Ge3Hf3N8 (space group P-6) by HSE06@PBE -> calculated VBM–CBM gap 2.7 eV
Fe7Pt (space group Im-3m), on the lattice of Fe7Co by WC -> calculated VBM–CBM gap 0.0 eV
AgSb3 (space group Pm-3m), on the lattice of AgBi3 by PBE -> calculated VBM–CBM gap 0.0 eV
LiAuGa2 (space group Fm-3m), on the lattice of LiIrGa2 by PBEsol -> calculated VBM–CBM gap 0.0 eV
ordered ScIn0.5Ga0.5O3 (space group R3), -1% strain applied along the [0001] axis by HSE06 -> calculated VBM–CBM gap 5.0 eV
Ca2HfZrO6 (space group Fm-3m), on the lattice of Sr2HfZrO6 by PBE -> calculated VBM–CBM gap 3.4 eV
HgGa2S4 (space group Ama2) by PBE -> calculated VBM–CBM gap 0.7 eV; vs observed: HgGa2S4 (I-4): band gap = 2.84 eV (300 K, same data interpreted as direct gap, unpolarized, optical measurements)
Mn (manganese metal) (space group I4/mmm) by WC -> calculated VBM–CBM gap 0.0 eV; vs observed: Mn (β, P4132): band gap = 0 eV (metallic, no gap)
ordered PbTi0.5Hf0.5O3 (space group Pmm2), (001) in-plane biaxial strain of -2% by PBE -> calculated VBM–CBM gap 2.3 eV
B4P3Sb (space group P-43m) by HSE06@PBE -> calculated VBM–CBM gap 1.6 eV
Al2O6PbZr (space group R32) by GLLB-SC -> calculated VBM–CBM gap 4.0 eV
LuMn4Al8 (space group I4/mmm), at 2 GPa by r²SCAN -> calculated VBM–CBM gap 0.0 eV
ordered Sn0.5Si4.5C (space group P3), (0001) in-plane biaxial strain of +2% by WC -> calculated VBM–CBM gap 0.5 eV
corundum-type Mg4O9Ta2, (11-20) plane strained biaxially by +2.4%, remaining dimensions unchanged by r2SCAN+rVV10 -> calculated VBM–CBM gap 4.7 eV
InAl2Sb3 (space group P3m1), on the lattice of InGa2Sb3 by rev-vdW-DF2 -> calculated VBM–CBM gap 0.5 eV
HfZrO4 (space group P21/c) by PBE0@PBE -> calculated VBM–CBM gap 6.4 eV
FeI2 (ferrous iodide), two-dimensional structure, +2% uniaxial strain along the shortest lattice vector by LDA -> calculated VBM–CBM gap 0.0 eV
zinc-blende GaSb (space group F-43m), +3% uniaxial strain along [111], other dimensions held by PBE -> calculated VBM–CBM gap 0.0 eV; vs observed: unstrained GaSb (F-43m): band gap = 0.8 eV (80 K, optical absorption edge)
Rb2KVF6 (space group Fm-3m), -1.2% uniaxial strain along [111] by PBE -> calculated VBM–CBM gap 0.0 eV
Janus SSeSn, (0001) in-plane biaxial strain of -1.5% by GW (G0W0@LDA) -> calculated VBM–CBM gap 1.1 eV; vs observed: SSeSn (alloy, P-3m1): band gap = 1.59 eV (nanostructure, diffuse reflectance)
ordered CdS0.4Se0.4Te0.2 (space group I-4m2), (100) plane strained biaxially by +1.5%, remaining dimensions unchanged by r2SCANh -> calculated VBM–CBM gap 1.4 eV
C2FMg2Mo (space group P-6m2), at the lattice parameters of Mg2MoN2F by PBEsol -> calculated VBM–CBM gap 0.0 eV
BiGaIn2Se6 (space group R3) by PBE -> calculated VBM–CBM gap 0.7 eV
B2 CdSr by r2SCAN+D3(BJ) -> calculated VBM–CBM gap 0.0 eV